PBE+U run on Sr2InVO5 (space group Ima2) finished: calculated E_CBM − E_VBM over the mesh k-points only (may exceed the true Eg, taken as 0 if below 0.1 eV) = 0.79 eV
r2SCAN meta-GGA run on K3NiFeO4 (space group Cmcm) finished: largest local magnetic moment (spin contribution) = 2.720 μB
PET-OMat-S (machine-learned potential) run on HfTi2NiSi4 (space group Pm) finished: polycrystalline shear modulus in the Voigt-Reuss-Hill approximation = 47.79 GPa, Hill Young's modulus EH = 126.1 GPa
DFT (PBE) run on CrMoN2 (space group P-3m1) (remark: doubtful) finished: bulk modulus = 347 GPa
DFT (PBEsol) run on AlNbRu6 (space group P4/mmm), +1.2% biaxial strain in the (001) plane finished: mean atomic volume = 14.0 Å³/atom
DFT (PBEsol) run on MnCl2 (space group C2/m), -3% biaxial strain in the (001) plane, other dimensions held finished: largest local magnetic moment (spin contribution) = 4.273 μB
r2SCAN+rVV10 run on Cu2GeO4 (space group I-42m) finished: calculated band-gap energy = 0.00 eV
PBE+D3 run on CuTe, ultrathin sheet, +1.5% biaxial strain in its plane (remark: without LO-TO splitting) finished: highest phonon wavenumber at q = 0 (without LO–TO splitting) = 196 1/cm
HSE06@PBE run on ZrGeO4 (space group Cmmm), at 1.5 GPa finished: calculated smallest direct gap = 3.262 eV
r2SCAN meta-GGA run on Ta2MoHg (space group Fm-3m), at 4 GPa finished: mean atomic volume = 17.4 Å³/atom
PET-OMat-S (machine-learned potential) run on TiMoSi (space group P-62m) finished: bulk modulus = 184 GPa
HSE06@PBE run on MgCd4O5 (space group Cm) finished: calculated smallest direct gap = 1.423 eV
SCAN run on ZrAg2 (space group I4/mmm) finished: electronic DOS in a window of about ±0.2 eV centered on the Fermi energy = 0.506 states/eV per atom, mean Fermi velocity ⟨vF⟩ = 2.591 10⁵ m/s
BLYP run on SrBi2TiO6 (space group R32) (remark: without LO-TO splitting) finished: highest phonon wavenumber at q = 0 (without LO–TO splitting) = 689 1/cm
DFT (PBE) run on Mg3Cd5Te8 (space group Amm2), Amm2 order with 38% unlike pairs finished: mean atomic volume = 35.6 Å³/atom
DFT-LDA run on BSb, ultrathin sheet (remark: doubtful) finished: electronic DOS in a window of about ±0.2 eV centered on the Fermi energy = 0.425 states/eV per atom
SevenNet-0 (machine-learned potential) run on L10 PdPt finished: bulk modulus = 185 GPa
PET-OMAD-S (machine-learned potential) run on Ta2WC3 (space group C2/m) finished: lowest zone-center optical phonon frequency (negative if imaginary) = -76.96 1/cm
DFT (PBE) run on ordered Sn0.25Ge0.375Si0.375 (space group R3m) finished: formation energy per atom = 0.11 eV atom⁻¹
DFT (PBEsol) run on Pb5C4Ge (space group P3m1) finished: electronic DOS in a window of about ±0.2 eV centered on the Fermi energy = 0.221 states/eV per atom
DFT (PBEsol) run on rhombohedral BiAlO3, -1% biaxial strain in the (0001) plane finished: perpendicular strain ε⊥ along the (0001) normal = 0.484 %
DFT (PBE) run on rutile GeO2 (space group P42/mnm), at 16 GPa finished: mean atomic volume = 9.1 Å³/atom [measured: GeO2 (P42/mnm) at ambient pressure: volume 9.21 Å³/atom (diffraction)]
GFN1-xTB (tight binding) run on PbSi4C5 (space group I-4) finished: hole effective mass mh* harmonically averaged over directions = 0.841 m0
r2SCAN meta-GGA run on zinc-blende VN (remark: not the ground state) finished: magnetic moment per atom = 0.62 μ_B/atom